- In2PAs (P-4m2, #115), biaxial ε_∥ = +1%, (001) plane: LDA unit-cell edge length a 4.232 Å, lattice parameter c 11.69 Å, theoretical density 5.323 g cm⁻³, nearest-neighbor distance averaged over all atoms 2.565 Å, shortest As–X distance (X in the first shell) 2.600 Å, longest As bond length in the first coordination shell 2.601 Å
- Mo3WN2 (C2/m, #12): r²SCAN shortest N–X distance (X in the first shell) 2.108 Å, longest N bond length in the first coordination shell 2.140 Å
- Zn2SSe (P3m1), -4.5% biaxial strain in the (0001) plane: PBEsol calculated energy band gap 1.2 eV
- SiGe (Imm2, #44), biaxial ε_∥ = -2.25%, (100) plane: PBEsol lowest Γ-point phonon frequency excluding acoustic modes (imaginary reported as negative) 91.85 cm^-1
- PdPtTe2 (R3m): optB88-vdW DOS within ~0.2 eV of E_F 0.552 states/eV per atom, Fermi velocity averaged over the Fermi surface 6.821 10⁵ m/s
- VWO4 (Cmmm, #65), +1% strain along the [010] axis, no transverse cell relaxation: PBE DOS within ~0.2 eV of E_F 0.433 states/eV per atom, degree of spin polarisation around E_F 62.08 %, maximum atom-resolved spin moment 1.697 μ_B, energy relative to the unstrained structure 1.211 meV atom⁻¹, longitudinal stress in uniaxial tension (+) or compression (−) 4.127 GPa
- NiBe (Pm-3m, #221): PBE DOS within ~0.2 eV of E_F 0.493 states/eV per atom, Fermi velocity averaged over the Fermi surface 4.499 10⁵ m/s, orientationally averaged unscreened plasma frequency 6.473 eV, ⟨ρλ⟩ (orientational average) 6.722 10⁻¹⁶ Ω m²
- AlN, biaxial ε_∥ = -4.5%, (11-20) plane: rSCAN energy relative to the unstrained structure 54.45 meV atom⁻¹, mean in-plane stress σ_∥ (positive = tensile) -18.00 GPa
- Ti2SrPbO6 (P-6m2, #187): SevenNet-l3i5 (machine-learned potential) lowest Γ-point phonon frequency excluding acoustic modes (imaginary reported as negative) -174.2 cm^-1
- Cu5W2Ti3 (P3m1, #156), under 10 GPa: r²SCAN (remark: doubtful: the average over energy may be far from the value at the Fermi level itself, and can even change the other way) DOS within ~0.2 eV of E_F 0.852 states/eV per atom
- CrLiS2 (P-3m1, #164): HSEsol (remark: not the ground state) maximum atom-resolved spin moment 3.063 μ_B [observed: ordered moment 2.26 μB (for Cr, powder neutron diffraction)]
- Co3W (Pm-3m, #221): SevenNet-0 (machine-learned potential) volume per atom 12 Å^3/atom [observed: Co3W (P63/mmc): volume 11.69 Å³/atom (diffraction)]
- ZrW2TiSi4 (Pmm2, #25): SevenNet-l3i5 (machine-learned potential) shear modulus (VRH average) 46.00 GPa, Hill-averaged Young's modulus 123.6 GPa, Poisson's ratio (Hill) 0.343, longitudinal wave speed c_L in a polycrystal 4.885 km s⁻¹, polycrystalline transverse sound velocity 2.386 km s⁻¹, Θ_D (elastic) 317.3 K
- SnCdZr4C2 (P-6m2, #187): PBE DOS within ~0.2 eV of E_F 0.472 states/eV per atom
- Sc2CO (R-3m, #166): PBEsol volume per atom 12 Å^3/atom
- Sn3ZrHf2N8 (P1, #1): PBE (remark: doubtful) hole conductivity effective mass (directional harmonic mean) 2.803 m_0
- Ag2PdSn (Pmm2): PW91 heat of formation -0.2 eV/atom
- anatase TiO2, biaxial ε_∥ = +1.5%, (001) plane: CHGNet 0.3.0 (machine-learned potential) energy relative to the unstrained structure 3.770 meV atom⁻¹, mean in-plane stress σ_∥ (positive = tensile) 3.401 GPa
- Zr2HfO6 (P-3m1, #164): PBEsol electron effective mass m* 0.83 m_0
- AlGa2InO6 (R3, #146), uniaxial [0001] strain of +0.5%: PBE calculated E_g (direct) 2.766 eV
- GeP, sheet, biaxial in-plane strain ε = +2.25%: PET-OMAD-S (machine-learned potential) energy relative to the unstrained structure 8.852 meV atom⁻¹, average in-plane stress (tensile positive) 1.943 N/m
- rocksalt BaS: LDA (remark: without LO-TO splitting) top zone-centre optical mode 152 cm^-1 [observed: highest zone-centre phonon 150 cm⁻¹ (infrared reflection TO mode)]
- TiSiO4 (Cmmm, #65), biaxial ε_∥ = +0.5%, (010) plane: rigid-ion Morse (force field) lowest Γ-point phonon frequency excluding acoustic modes (imaginary reported as negative) -55.95 cm^-1
- Sr2ZrPbO6 (Pmm2): PBE (remark: doubtful) hole conductivity effective mass (directional harmonic mean) 1.422 m_0
- RePdTe4 (P-3m1, #164), under 3 GPa: rev-vdW-DF2 DOS within ~0.2 eV of E_F 0.888 states/eV per atom
- AgAuHgSiTe4 (I-4): LDA volume per atom 30 Å^3/atom
- NbMo2N3 (P-3m1, #164): PET-MAD-S 1.6 (machine-learned potential) volume per atom 10 Å^3/atom
- GaPtLi2 (F-43m, #216): optB88-vdW volume per atom 14 Å^3/atom [observed: volume 13.97 Å³/atom (diffraction)]
- VSe2, sheet: PBEsol nearest-neighbor distance averaged over all atoms 2.463 Å, distance between the outermost atomic planes 3.166 Å, unit-cell edge length a 3.268 Å, Se-site bond length averaged over the 3 nearest neighbours 2.463 Å
- YLaO3 (P3m1, #156), biaxial ε_∥ = +1.5%, (10-10) plane: PBE energy relative to the unstrained structure 1.298 meV atom⁻¹, mean in-plane stress σ_∥ (positive = tensile) 0.981 GPa
- CoAlO3 (Pm-3m, #221): LDA DOS within ~0.2 eV of E_F 0.745 states/eV per atom, degree of spin polarisation around E_F -62.91 %, maximum atom-resolved spin moment 0.883 μ_B
- GaInSb2 (P3m1, #156): LDA (remark: without LO-TO splitting) top zone-centre optical mode 214 cm^-1